Crystal; Symmetry; expt.; Functional; Volume [Å³/atom]
La3Ag3AuSn4; Cm, #8; -; PET-MAD-S 1.6 (machine-learned potential); 25.3
Mg3ZnO4; C2/m, #12; -; DFT-PBEsol; 9.4
Ga3Al3As5P; Cm, #8; -; SevenNet-l3i5 (machine-learned potential); 23.1
CV2; P-3m1, #164; CV2 (Pbcn): volume = 10.99 Å³/atom (diffraction); PET-OMat-S (machine-learned potential); 10.9